{"formula": "MoSi₆W₂", "sg": "C222", "case": "-3% (010) biaxial strain, out-of-plane dimension fixed", "xc": "PBEsol", "remark": "without LO-TO splitting", "highest optical phonon frequency at Γ [1/cm]": 475}
{"formula": "HgIn₂Te₄", "sg": "Ama2", "experimental value": "HgIn2Te4 (I-4): volume 33.81 Å³/atom (diffraction)", "xc": "PBEsol", "volume per atom [Å³ per atom]": 34.5}
{"formula": "FeTi", "sg": "Pm3̄m", "case": "+3.6% (001) biaxial strain, out-of-plane dimension fixed", "xc": "PET-OMat-S (machine-learned potential)", "remark": "without LO-TO splitting", "highest optical phonon frequency at Γ [1/cm]": 200}
{"formula": "InS", "sg": "R3m", "experimental value": "InS (Pnnm): volume 23.29 Å³/atom (diffraction)", "xc": "PET-MAD-S 1.6+D3(BJ) (machine-learned potential)", "volume per atom [Å³ per atom]": 26.2}
{"formula": "Al2NP", "sg": "P3m1", "xc": "r2SCAN", "ΔH_f [eV/atom]": -0.84}
{"formula": "CGeSi₁₀", "sg": "Cm", "case": "+1.12% shear, axes [010] and [001]", "xc": "GFN1-xTB (tight binding)", "energy relative to the unstrained structure [meV per atom]": 0.289, "shear stress σ_s [GPa]": 0.404}
{"formula": "MgTe", "sg": "P6₃/mmc", "case": "under 2 GPa", "experimental value": "MgTe (P63mc) at ambient pressure: volume 33.00 Å³/atom (diffraction)", "xc": "PET-OMAD-S (machine-learned potential)", "volume per atom [Å³ per atom]": 29.8}
{"formula": "NiRu₃", "sg": "P6̄m2", "case": "biaxial ε_∥ = +1%, (0001) plane", "xc": "PBE", "ε_⊥ (normal to the (0001) plane) [%]": -0.577}
{"formula": "Ga5PAs4", "sg": "R3m", "case": "-0.5% biaxial strain in the (0001) plane", "xc": "SevenNet-l3i5 (machine-learned potential)", "volume per atom [Å³ per atom]": 23.0}
{"formula": "cubic SrTiO3", "sg": "Pm-3m", "case": "+0.75% uniaxial strain along [111]", "experimental value": "unstrained SrTiO3 (Pm-3m): volume 11.91 Å³/atom (diffraction)", "xc": "PBE", "volume per atom [Å³ per atom]": 12.2}
{"formula": "Bi₂O₆PbSn", "sg": "P4/mmm", "xc": "LDA", "near-Fermi-level density of states (DOS, window half-width ≈ 0.2 eV) [states/eV per atom]": 0.161}
{"formula": "CdBiO2Cl", "sg": "P21/m", "case": "+0.5% uniaxial strain along [001]", "experimental value": "unstrained CdBiO2Cl (P21/m): volume 18.65 Å³/atom (293 K, diffraction)", "xc": "PBE+D3(BJ)", "volume per atom [Å³ per atom]": 19.1}